crystal, space group, case, functional, remark, calculated band gap [eV], expt.
W2Pt2AlCu, P2_1/m, "superlattice, 2/2 stacking", DFT (PBEsol), -, 0.0, -
Ti4CrMoCo2, P4/mmm, "superlattice, 1/1 stacking", WC, -, 0.0, -
LaYTa2O8, Cm, "superlattice, 1/1 stacking", hybrid DFT (HSE06), -, 4.9, -
MgCu2SnSe2S2, P2, "superlattice, 1/1 stacking", DFT (r2SCAN), doubtful: the gap is so narrow that the bands may be crossed or inverted, 0.1, -
Sc4AuCuAgCd, R-3m, "superlattice, 2/2 stacking", HSE12s, -, 0.0, -
Sc3Bi2Te, P-3m1, -, DFT (r2SCAN), -, 0.0, -
Pd2AlSn, Pmc21, 1 + 1 superlattice, hybrid DFT (HSE06), -, 0.0, -
BaSnN2, I-42d, -, DFT (r2SCAN), -, 1.9, -
CaCu2Sn2, C2/m, -, HSE12s, -, 0.0, -
Ti2FeRh, Fm-3m, -, PBEsol+SOC, -, 0.0, -
Cs2SnGeCl2Br4, Cm, 1 + 1 superlattice, hybrid DFT (HSE06), -, 0.8, -
Cd3MgSe2S2, R3m, "superlattice, 4/4 stacking", hybrid DFT (HSE06), -, 1.7, -
magnesium selenide, P4_2/mnm, -, GLLB-SC, -, 5.0, "MgSe (zinc blende, F-43m): band gap 4.05 eV (300 K)"
CuAl2-type dichromium boride, -, -, hybrid DFT (HSE06), -, 0.0, "band gap 0 eV (tetragonal, metallic, no gap)"
IrRuO4, P21/c, 1 + 1 superlattice, DFT (r2SCAN), -, 0.0, -
BSe, -, "sheet, two layers, turned 180°, Se over a hollow", HISS, -, 3.7, -
HfW2N, P4/nmm, -, hybrid DFT (HSE06), -, 0.0, -
ZrSnPt2S2Se6, Pm, "superlattice, 2/2 stacking", TASK, -, 0.8, -
BaPdRuGe2, I-4m2, -, rMS-RPBEl, -, 0.0, -
VZnAlGa, I-4m2, 1 + 1 superlattice, MS2, -, 0.0, -
Cs3RbSn4Bi2Sb2, Pm, "superlattice, 2/2 stacking", B1WC, "doubtful: the step to a band edge, which was taken from another method's bands, may not hold here", 0.6, -
Sr2MnZnO2SeS, P3m1, "superlattice, 2/2 stacking", DFT (PBEsol), -, 0.4, -
Fe4Ti2SiGe, P4/mmm, "superlattice, 1/1 stacking", LC-ωPBE, "doubtful: differences from other cells or methods may come from unequal k-meshes, smearings or other settings", 6.4, -
molybdenum monoarsenide, I4_1md, -, hybrid DFT (HSE06), -, 0.0, -
W2RhCo, P4/mmm, -, DFT (r2SCAN), -, 0.0, -
CuIn2AsS2, I-4m2, -, hybrid DFT (HSE06), -, 0.7, -
delafossite copper(I) gallium oxide, -, -, hybrid DFT (HSE06), -, 2.4, "band gap 2.55 eV (powder, optical absorption)"
ScInTeSe, Pm, "superlattice, 2/2 stacking", BEEF-vdW, -, 0.5, -
MgNbFe2, Fm-3m, -, hybrid DFT (HSE06), -, 0.0, -
BaSrCa2Ag2, Amm2, 1 + 1 superlattice, DFT (PBEsol), -, 0.0, -
Fe2Co4AlGa, P4/nmm, "superlattice, 2/2 stacking", TASK, -, 0.0, -
AgAuAl2S4, P3m1, "superlattice, 2/2 stacking", hybrid DFT (HSE06), -, 2.3, -